Simulation summary

With PBEsol, we obtain for InGa2Al2P5 (space group R3m) a hole mass (harmonic mean over directions) of 0.302 m_e. With LDA+SOC, we obtain for hcp V (space group P6_3/mmc) (remark: doubtful) a mean Fermi velocity of 3.146 10⁵ m/s. Calculations on a freestanding sheet of NbW3O8 with RPBE yield a work function of 6.77 eV. Calculations on RuTl2 (space group I4_1/amd) with PBE yield a formation energy of 0.53 eV per atom. Calculations on Sn2GePb5 (space group P3m1) with r2SCAN+rVV10 yield a computed band gap of 0.00 eV. Calculations on Ba2FeNbO6 (space group P4/mmm) (+2.4% biaxial strain in the (001) plane, other dimensions held) with PBEsol yield a density of states within about 0.2 eV of the Fermi level of 0.256 states/eV per atom, a spin polarisation near the Fermi level of -44.27 %, a largest spin moment on one atom of 3.553 μB, an energy relative to the unstrained cell of 16.38 meV/atom and a mean in-plane stress, positive in tension of 8.145 GPa. Calculations on Eu2SnO4 (space group P4_2/ncm) with PBE+U yield a lattice constant a of 5.890 Å and a lattice constant c of 12.45 Å. With PET-OMAD-S (machine-learned potential), we obtain for ordered Y3Sc0.5Ga0.5N4 (space group C2/m) (remark: without LO-TO splitting) a highest zone-center phonon frequency of 588 cm⁻¹. Calculations on a freestanding sheet of HfZrVSe6 with PW91 (remark: doubtful) yield a work function of 5.55 eV. With PW91, we obtain for W2MoC3 (space group P-6m2) (remark: doubtful: it includes the strain energy of another functional's geometry) a formation energy of -0.21 eV per atom. With PBE, we obtain for Y2ScAlO6 (space group P4/mmm) a volume of 11.6 Å³ per atom. Calculations on ordered Ta0.5Nb0.5P (space group Pmmn) with PBE yield a volume of 16.2 Å³ per atom. Calculations on B7P3Sb4 (space group R3m) with PET-MAD-S 1.6+D3(BJ) (machine-learned potential) yield a shear modulus (Hill average) of 104.7 GPa, a Young's modulus (Hill average) of 248.9 GPa, an elastic constant C11 of 278.9 GPa, an elastic constant C12 of 66.59 GPa, an elastic constant C13 of 44.84 GPa and an elastic constant C33 of 329.5 GPa. With PBE, we obtain for Hf2InC MAX phase (space group P63/mmc) a density of states within about 0.2 eV of the Fermi level of 0.244 states/eV per atom. Calculations on Ni6SbSe2 (space group I4mm) (lattice fixed to that of Ni6SbTe2) with PBEsol yield a mean distance to the nearest neighbour of 2.441 Å and a mean distance from the Se site to its first shell of neighbours of 2.477 Å. Calculations on PtHg2 (space group P4/mmm) (uniaxial strain ε = -3% along [110]) with PBEsol yield a lowest optical phonon at the zone centre (negative if imaginary) of 49.43 cm⁻¹. Calculations on V2NbCN2 (space group Immm) with PET-MAD-S 1.6 (machine-learned potential) yield a bulk modulus of 270 GPa. Calculations on RuIr (space group R-3m) with WC yield a computed band gap of 0.00 eV. Calculations on LaBiAl2O6 (space group R32) ((0001) in-plane biaxial strain of -1.5%) with PBE yield a strain normal to the (0001) plane of 0.748 %. Calculations on Pb2Cd2SnSe5 (space group R3m) with r2SCAN yield a computed smallest direct gap of 0.628 eV. With rigid-ion Morse (force field), we obtain for ordered Sn0.5Ge0.5O2 (space group Pmn2_1) (+1.12% shear deformation between [001] and [100]) an energy relative to the unstrained cell of 0.490 meV/atom and a shear stress of 1.314 GPa. Calculations on HfGeO4 (space group P-4m2) with BLYP yield a computed smallest direct gap of 0.566 eV. When unstrained CoFe1.5Cr0.5O4 (alloy, Fd-3m) is measured, the saturation moment per atom is 0.416 μB (5 K, SQUID hysteresis loop to 5 T). Calculations on Co2CrFe3O8 (space group R-3m) (-1.5% biaxial strain in the (0001) plane) with PBE yield a net magnetic moment of 0.61 μB per atom. With PET-OMat-S (machine-learned potential), we obtain for Sr3FeN3 (space group P6_3/m) a volume of 19.7 Å³ per atom. With LDA, we obtain for Zr5Al2C3 (space group R-3m) ((0001) in-plane biaxial strain of +0.5%) a density of states within about 0.2 eV of the Fermi level of 0.284 states/eV per atom. With Tersoff (force field), we obtain for ordered Si0.125Ge0.875 (space group Cm) ((010) in-plane biaxial strain of +1%) a volume of 22.6 Å³ per atom. Calculations on Ga3PAs2 (space group Imm2) with PBE0@PBE yield a computed band gap of 1.97 eV. Calculations on RuIr3Sn4 (space group R3) with PBEsol yield a formation energy of -0.08 eV per atom. With MEAM (force field), we obtain for CoCu (space group P-6m2) (-2.4% biaxial strain in the (11-20) plane) an energy relative to the unstrained cell of 12.02 meV/atom and a mean in-plane stress, positive in tension of -6.866 GPa. With PBE, we obtain for Na3OCl (space group Pm-3m) (+2% biaxial strain in the (001) plane, other dimensions held) an energy relative to the unstrained cell of 3.621 meV/atom and a mean in-plane stress, positive in tension of 1.450 GPa. With r2SCAN, we obtain for Ta4OsFe2Ir (space group R-3m) a density of states within about 0.2 eV of the Fermi level of 0.619 states/eV per atom, a spin polarisation near the Fermi level of 37.42 % and a largest spin moment on one atom of 2.136 μB. Calculations on LaYGa2O6 (space group I-42m) with PBEsol (remark: doubtful) yield a hole mass (harmonic mean over directions) of 0.938 m_e.